Compound & Space group & Case & Theory & Result & expt. \\
\hline
Y2TeO6 & P321 & - & a calculation of effective masses (r²SCAN on HSE06's structure, without spin-orbit coupling) & absolute VBM offset between spin channels 0.00 eV & - \\
ZnMoO4 & P2/c & - & r2SCAN & high-frequency relative permittivity 5.46; lowest optical phonon frequency at Γ 91 cm⁻¹; highest phonon frequency at Γ with the non-analytical term correction 899 cm⁻¹; average frequency of the IR-active modes 192 cm⁻¹ & - \\
rhombohedral BaGe7P12 & R-3, rhombohedral & - & r2SCAN & κ_L (avg., isotopically pure, 300 K, r2SCAN-BTE) 3.83 W m-1 K-1; r2SCAN BTE 4ph share of heat-carrying phonon scattering at room temperature 8 % & - \\
monoclinic SrRh2SnO6 & C2/m, monoclinic & temperature: 300 & Boltzmann equation in PET-MAD, on a structure that the potential relaxed and DFT didn't & mean LTC at room temperature (phonon Boltzmann equation, machine-learned force field) 11.32 W m-1 K-1; highest principal lattice thermal conductivity at room temperature from the Peierls–Boltzmann equation with a machine-learned force field 16.18 W m-1 K-1; κ_L along the lowest-κ direction at room temperature (MLIP, BTE) 4.64 W m-1 K-1; lattice thermal conductivity anisotropy ratio κ_max/κ_min at room temperature (BTE, machine-learned potential) 3.49; isotropic average of κ_l at room temperature in the absence of isotopic disorder (MLFF-based Boltzmann transport calculation) 11.50 W m-1 K-1; phonon ⟨Γ/ω⟩ at room temperature (MLIP, BTE) 0.9 % & - \\
tetragonal TiGeO4 & I-4, tetragonal & - & r2SCAN & ρ_calc 2.49 g/cc; ΔE vs. competing phases 112 meV/atom; atomization energy per atom 5.78 eV atom⁻¹ & - \\
rhombohedral lanthanum aluminium oxide & R-3c, rhombohedral & - & time-dependent r²SCAN & main peak position of the TDDFT energy-loss function 31.3 eV & - \\
orthorhombic K(NH3)2NH2 & C2221, orthorhombic & - & HSE06 & theoretical bandgap energy 4.0 eV & - \\
α-quartz silicon(IV) oxide & P3221, trigonal & - & HSE06 & theoretical direct gap E_g^dir 8.08 eV & SiO2 (P42/mnm): optical gap = 8.75 eV (single crystal, 290 K, optical absorption threshold) \\